Benchmark for tavorite LiFe(SO4)F (P-1)

Néel temperature. Calculations give 15 K with r²SCAN+U. Measurements give 25 K (by magnetic susceptibility).

Density. Calculations give 3.23 g/cm³ with r²SCAN+U. In the lab it is 3.23 g/cm³ (triclinic).